With GGA-PBEsol, we obtain for a (001) slab of orthorhombic Ti3Sn (film thickness 7.0 Å) a work function of 4.30 eV.
Calculations on corundum vanadium(III) oxide with PBEsol+U (remark: doubtful) yield a density of states within about 0.2 eV of the Fermi level of 0.094 states/eV per atom.
Calculations on SnCuO2 (P4mm, #99) with DFT-LDA yield a density of states within about 0.2 eV of the Fermi level of 0.375 states/eV per atom and a mean Fermi velocity of 3.779 10⁵ m/s.
With EAM (force field), we obtain for a (001) slab of Au2Cu3 (C2/m, #12) (film thickness 5.6 Å) a surface energy of 1.49 J/m². Experimentally, Cu0.6Au0.4 (alloy) has a mean surface energy of 0.93 J/m² (1123 K).
With PET-OMAD-S (machine-learned potential), we obtain for Ga substituting for Ge in GeBiSbTe4 (R3m) (1 in 4) (remark: doubtful: it includes the strain energy of another functional's geometry) a substitution energy of -0.17 eV.
Calculations on a substitutional Zn impurity at the Al site (site 2 of 2) in Li9Al4 (P-1, #2) (on 1 of 8 sublattice sites) with GGA-PBEsol yield a density of states within about 0.4 eV of the Fermi level of 0.289 states/eV per atom.
With GGA-PBEsol, we obtain for a substitutional Hf impurity at the Ta site in tantala (Ta2O5) (Pmmn, #59) (12.5% Hf doping) a lattice constant a of 3.859 Å, a lattice constant b of 13.09 Å, a lattice constant c of 3.883 Å, a mean distance from the doped site to its 6 nearest neighbours of 2.059 Å and a change in volume per atom of 1.337 %.
With GGA-PBE, we obtain for a neutral vacancy on the Ag sublattice in 3R-silver nickelate (28-atom supercell, referenced to the pure elements) a defect formation energy of 0.27 eV.
Calculations on a 2D slab of Ti2N2ClBr (R3m, #160) (3-layer slab) with PET-OMat-S+D3(BJ) (machine-learned potential) yield a cleavage energy of 0.36 J/m².
With B3LYP, we obtain for HZO (HfZrO4) (P-4m2, #115) a calculated widest gap near the Fermi level of 6.231 eV and a calculated gap between filled and empty levels of 6.231 eV.
Calculations on titanium(III) oxychloride (TiOCl) (Pmmn, #59) with r2SCAN+D3(BJ) yield a volume of 16.1 Å³ per atom. Experimentally, it has a volume of 17.06 Å³/atom (diffraction).
With PBE0@PBE, we obtain for a (100) slab of Ge5Si (I-4m2, #119) (6.1 Å film with H-terminated surfaces) an ionization potential of 5.37 eV.
With r²SCAN, we obtain for neutral antisite Sb on the Ga sublattice (site 2 of 3) in GaAlSb2 (Pm, #6) (24-site supercell) a mean outward shift of the defect site's first shell of neighbours of 0.241 Å and a largest shift of a host atom of 0.281 Å.
Calculations on a neutral vacancy on the N sublattice in B1 zirconium nitride (Zr-rich environment, 32 atoms per supercell) with GGA-PBE yield a defect formation energy of -0.38 eV.
Calculations on Cu2GeSe3 (Cc) with GGA-PBEsol yield a shortest distance between two atoms of 2.368 Å.
Calculations on a (110) slab of full-Heusler Ni2MnSn (film thickness 8.4 Å) with RPBE (remark: doubtful: it includes the strain energy of another functional's geometry) yield a surface energy of 1.19 J/m².
Calculations on a substitutional Pb impurity at the Ag site in Li4AgF5 (R-3m, #166) (on 1 of 4 sublattice sites) with GGA-PBE (remark: doubtful: the moment doesn't fit the electron count, so bands are partly filled on this k-mesh) yield a net spin moment of the cell of 0.798 μB and a largest spin moment on one atom of 0.091 μB.
Calculations on a slab model of the (100) surface of WGeSi (thickness ≈ 8 Å) with r²SCAN yield a work function of 4.93 eV.
With GGA-PBE, we obtain for a (11-20) slab of CSi3 (R3m, #160) (film thickness 5.0 Å) (remark: doubtful: it includes the strain energy of another functional's geometry) a surface energy of 1.03 J/m².
With PET-MAD-S 1.6 (machine-learned potential), we obtain for HfPtGe2 (Pmn21, #31) a volume of 18.0 Å³ per atom.
Calculations on Sc3In2N5 (C2/m, #12) with PET-OMat-S (machine-learned potential) yield a volume of 12.1 Å³ per atom.
Calculations on SrPdZnSi2 (I-4m2, #119) with GGA-PBE yield a density of states within about 0.2 eV of the Fermi level of 0.322 states/eV per atom.
Calculations on wurtzite indium arsenide with r2SCAN+D3(BJ) (remark: doubtful: the gap is so narrow that the bands may be crossed or inverted) yield a calculated smallest direct gap of 0.133 eV. In the lab, InAs (wurtzite, P63mc) shows a band gap of 0.44 eV (nanostructure, 300 K, polarized photocurrent spectroscopy).
With DFT-LDA, we obtain for a neutral vacancy on the Na sublattice in NaLiTa2O6 (R3, #146) (40-site supercell) a net spin moment of the cell of 0.981 μB and a largest spin moment on one atom of 0.079 μB.
With r²SCAN, we obtain for a substitutional Mg impurity at the Ti site (site 2 of 2) in Ti2IrPtSi4 (Pm, #6) (on 1 of 8 sublattice sites) (remark: doubtful: it includes the strain energy of another functional's geometry) a substitution energy of 1.71 eV.
Calculations on SnSi5Ge5C (Pm, #6) with GGA-PBEsol yield a volume of 20.2 Å³ per atom.
Calculations on a substitutional F impurity at the O site in rutile-type iridium oxide (on 1 of 16 sublattice sites) with r²SCAN yield a density of states within about 0.4 eV of the Fermi level of 0.475 states/eV per atom.
With rVV10, we obtain for a substitutional S impurity at the P site in molybdenum phosphide (MoP) (P3m1, #156) (on 1 of 18 sublattice sites) a density of states within about 0.4 eV of the Fermi level of 0.376 states/eV per atom.
With r2SCAN+rVV10, we obtain for a 2D slab of Bi3SbSeTe5 (Cm, #8) (number of layers: 1) a mean electron mass of 0.12 electron masses.
With GGA-PBE, we obtain for a (101) slab of molybdenum mononitride (MoN) (I4/mmm, #139) (film thickness 11.0 Å) a work function of 4.51 eV. When MoN (phase not stated) is measured, the work function is 5.33 eV (capacitor top electrode material).
With GGA-PBE, we obtain for TaWMo (P3m1, #156) a density of states within about 0.4 eV of the Fermi level of 0.508 states/eV per atom.
With GGA-PBEsol, we obtain for Na5LiC6 (Imm2, #44) a calculated band gap of 3.31 eV.